rhombohedral ordered Cd0.5Mg0.5O [R-3m], (10-10) slab, film 5.4 angstroms in thickness / HSE03 / computed direct gap Eg,dir 1.342 eV
Ge2Si [Imma] / HSE06@PBE / computed direct gap Eg,dir 0.977 eV
trigonal ordered AlAs0.5Sb0.5 [P3m1] / PBEsol / computed direct gap Eg,dir 0.276 eV
trigonal ordered Cd0.5Hg0.5Se [P3m1], (11-20) slab, film 6.5 angstroms in thickness / PBEsol / computed direct gap Eg,dir 1.399 eV
Ge5Si [Imm2], (010) surface, 12.1 Å film, hydrogen-capped / WC / computed direct gap Eg,dir 1.088 eV
trigonal ordered Sc0.5Ga0.5N [P3m1], (11-20) slab, film 6.7 angstroms in thickness / HSE06 / computed direct gap Eg,dir 3.114 eV
trigonal tin dioxide (SnO2) [P3121] / HSE06@PBE / computed direct gap Eg,dir 3.291 eV [experiment: SnO2 (P42/mnm): band gap = 3.6 eV (bulk)]
LiCuBr2 [Pmn21] / HSEsol / computed direct gap Eg,dir 3.073 eV
monoclinic TaNbO5 [P21/m] / r2SCAN+D3(BJ)-ATM / computed direct gap Eg,dir 3.353 eV
rhombohedral Sb2STe2 [R3m] / r2SCAN+rVV10 / computed direct gap Eg,dir 0.831 eV
tetragonal Ba2S3 [I41md], (110) slab, film 8.6 angstroms in thickness / HSE06 / computed direct gap Eg,dir 3.114 eV
chalcopyrite silver indium sulfide, (110) slab, film 8.2 angstroms in thickness / HSE06@PBE / computed direct gap Eg,dir 2.207 eV [experiment: bulk AgInS2 (tetragonal chalcopyrite, I-42d): band gap = 1.87 eV]
tetragonal Mg2SnSiN4 [I-4], (100) slab, film 4.7 angstroms in thickness / HSE06@PBE / computed direct gap Eg,dir 1.741 eV
α-SnSe [Pnma], sheet, 4 layers / r2SCAN / computed direct gap Eg,dir 1.130 eV [experiment: bulk SnSe (orthorhombic (GeS-type, Pnma)): smallest direct gap = 1.07 eV (single crystal, 20 K, photoreflectance)]
tetragonal lanthanum oxyiodide (LaOI) [P4/nmm], 2D sheet, N = 2 layers / HSE06@PBE / computed direct gap Eg,dir 5.267 eV [experiment: bulk LaOI (P4/nmm): band gap = 4.82 eV (powder, diffuse reflectance)]
tetragonal ordered Ga0.8Al0.2As [I-4], (100) slab, film 18.0 angstroms in thickness / HSE06@PBE / computed direct gap Eg,dir 1.542 eV [experiment: Ga0.8Al0.2As (alloy, F-43m): band gap = 1.76 eV (film, low temperature, -400 mV bias, photocurrent onset)]
tetragonal PtZnO2 [P4/nmm], 2D sheet, N = 3 layers / HSE06@PBE / computed direct gap Eg,dir 2.292 eV
2H-ScCuO2 [P63/mmc], (11-20) surface, 6.5 Å film / PBE / computed direct gap Eg,dir 2.287 eV [experiment: bulk ScCuO2 (3-layer polytype, R-3m): optical gap = 3.88 eV (powder, UV-vis absorption spectra)]
hexagonal potassium phosphide (K3P) [P63/mmc] / HSE06 / computed direct gap Eg,dir 0.859 eV
tetragonal lanthanum niobate / HSE06@PBE / computed direct gap Eg,dir 6.242 eV [experiment: LaNbO4 (monoclinic fergusonite, C2/c): band gap = 4.35 eV (powder, UV-vis diffuse reflectance)]
tetragonal ordered Cs0.5Li0.5Br [P4/nmm] / HSE06@PBE / computed direct gap Eg,dir 5.498 eV
Al4N3P [P3m1], (11-20) surface, 4.9 Å film / PBEsol / computed direct gap Eg,dir 1.587 eV
wurtzite beryllium oxide [P63mc] / HSE06@PBE / computed direct gap Eg,dir 9.522 eV [experiment: band gap = 10.6 eV (wurtzite)]
rhombohedral potassium lutetium sulfide (KLuS2) [R-3m], (11-20) slab, film 8.0 angstroms in thickness / HSE06@PBE / computed direct gap Eg,dir 3.655 eV